KSe2 [Cmc2_1, #36] by r2SCAN+rVV10 -> K0 15 GPa
Na2AuP [Cmcm] by HSE06 -> cell volume per atom 21.7 Å3/atom
Mg3GeSe4 [Cmmm] by r2SCAN -> cell volume per atom 21.1 Å3/atom
Ag2Be7Te8 [P-4m2] by r2SCAN+rVV10 -> cell volume per atom 22.7 Å3/atom
ordered Ge0.125Si0.875C [P-3m1, #164] by r2SCAN -> shear modulus 193 GPa, E 448 GPa
ordered Ir2Te0.5Se2.5 [P2_12_12, #18] by r2SCAN+rVV10 -> magnetic moment per atom 0.00 μB per atom
Ag4NiMnAl2O8 [P2/m, #10], temperature: 300 by r2SCAN+U (remark: without scattering by spins) -> largest eigenvalue of κ_lat (r2SCAN+U, phonon BTE, T = 300 K) 29.69 W/(m·K), average lattice thermal conductivity of the isotopically pure crystal at 300 K (BTE, r2SCAN+U) 26.43 W/(m·K), κL along a at 300 K (BTE, r2SCAN+U) 22.72 W/(m·K), r2SCAN+U phonon thermal conductivity in the b direction at 300 K from the Boltzmann transport equation 29.69 W/(m·K), phonon thermal conductivity in the c direction at 300 K from the BTE with r2SCAN+U force constants 26.44 W/(m·K)
Cs6Te [Fd-3m] by r2SCAN -> formation energy from the elements -0.33 eV per atom
Na2BiNi2V3O12 [I41/acd], temperature: 300 by Boltzmann equation in r2SCAN+U -> mean relative phonon linewidth at 300 K (r2SCAN+U) 3.8 %, fraction of the lattice thermal conductivity from wave-like tunneling at 300 K in r2SCAN with a Hubbard U correction 50 %
oxygen difluoride [Imm2, #44] by r2SCAN+rVV10 -> formation energy from the elements -0.02 eV per atom
ZnMoO4 [C2/m] by HSE06 -> calculated bandgap energy 4.93 eV; vs observed: ZnMoO4 (P2/c): optical gap 3.17 eV (at an unstated temperature, by optical absorption, on a powder of microcrystals)
gamma-molybdenum monocarbide by r2SCAN -> cell volume per atom 10.3 Å3/atom
Cs2Zn3Sn2 [I213], (110) surface by r2SCAN (remark: may be polar) -> surface energy per unit area 0.32 J/m²
Na2Ca2N [R-3m, #166] by r2SCAN -> theoretical density 1.61 g/cc, energy relative to competing phases 11 meV per atom, E_coh 2.75 eV per atom, density of states at the Fermi level 0.34 per eV per atom
Mg2BeC [R3m, #160], spin-orbit: if heavy by r2SCAN -> line resistivity at 8 nm linewidth and 300 K (square cross-section, r2SCAN with any spin-orbit coupling correction) 69.7 μΩ-cm
orthorhombic holmium chromite, (0 0 1) slab by r2SCAN+U -> surface energy per unit area 1.89 J/m²